Q: What does PBEsol give for the (010) surface of NiSi [Pmmn] (13.1 Å film)?
A: The near-Fermi-level density of states (DOS, window half-width ≈ 0.2 eV) is 0.317 states/eV per atom.

Q: What does PBE+D3(BJ) give for a 2D sheet of orthorhombic Nb$_{2}$NiS$_{5}$ [Cmcm] (1 layer thick)?
A: The enthalpy of formation is -0.91 eV atom⁻¹.

Task: estimate the RPBE result for vanadium replacing tin in monoclinic SnGe$_{2}$O$_{6}$ [C2/c] (1 of 4 replaced).
Answer: total magnetic moment per cell 1 Bohr magnetons and maximum local spin moment 0.925 Bohr magnetons

Task: estimate the rev-vdW-DF2 result for orthorhombic Al$_{12}$MoNbTi$_{2}$ [Pmmm].
Answer: near-Fermi-level density of states (DOS, window half-width ≈ 0.4 eV) 0.298 states/eV per atom

Q: What does r2SCAN give for hexagonal TiSrTe$_{3}$ [P6$_{3}$/mmc]?
A: The near-Fermi-level density of states (DOS, window half-width ≈ 0.4 eV) is 0.413 states/eV per atom.

Task: estimate the PBEsol result for boron replacing carbon (site 4 of 5) in trigonal SnSi$_{4}$C$_{5}$ [P3m1] (1 of 15 replaced) (remark: doubtful: it includes the strain energy of another functional's geometry).
Answer: substitution energy 1.55 eV

Task: estimate the PBEsol result for triclinic MgSn$_{3}$O$_{4}$ [P$\bar{1}$].
Answer: hole effective mass (harmonic mean over directions) 1.089 m0

Q: What does r2SCAN give for monoclinic MgSr$_{2}$B$_{2}$O$_{6}$ [C2/m]?
A: The volume is 11.3 A^3/atom.
In experiments on MgSr2B2O6 (C2/m), the volume is 11.35 Å³/atom (113 K, diffraction).

Q: What does rSCAN give for Zr3CN [R3c]?
A: The near-Fermi-level density of states (DOS, window half-width ≈ 0.4 eV) is 0.596 states/eV per atom.

Q: What does r2SCAN give for the (010) face of monoclinic barium diselenide (BaSe$_{2}$) [C2/c] (7.2 Å thick layer)?
A: The surface energy per unit area is 0.62 J m-2.

Q: What does PBE give for a neutral nitrogen vacancy in rhombohedral In$_{2}$NP [R3m] (28 atoms/cell)?
A: The mean radial shift ⟨Δr⟩ of the defect's first neighbours (negative if inward) is 0.067 Å and the maximum change in position of a host atom is 0.611 Å.

Task: estimate the LDA result for neutral antisite arsenic on the phosphorus sublattice (site 1 of 4) in monoclinic GaIn$_{4}$P$_{4}$As [Cm] (supercell size: 30 atoms, reference: pure elements) (remark: doubtful: it includes the strain energy of another functional's geometry).
Answer: energy of formation -0.05 eV

Q: What does r2SCAN+D3(BJ) give for arsenic replacing sulfur (site 5 of 5) in trigonal Cd$_{6}$S$_{5}$Se [P3m1] (with 20% arsenic) (remark: doubtful)?
A: The total magnetic moment per cell is 0.306 Bohr magnetons and the maximum local spin moment is 0.135 Bohr magnetons.

Task: estimate the PBE result for 3R-NbSe2 [R3m].
Answer: near-Fermi-level density of states (DOS, window half-width ≈ 0.2 eV) 0.864 states/eV per atom and ⟨v$_{F}$⟩ 2.632 10⁵ m/s

Q: What does r2SCAN give for orthorhombic ZrHf$_{4}$N$_{5}$ [Immm]?
A: The near-Fermi-level density of states (DOS, window half-width ≈ 0.4 eV) is 0.288 states/eV per atom.

Q: What does PET-MAD-S 1.6 (machine-learned potential) give for orthorhombic MoWNb$_{2}$ [Cmmm]?
A: The bulk elastic modulus is 159 GPa.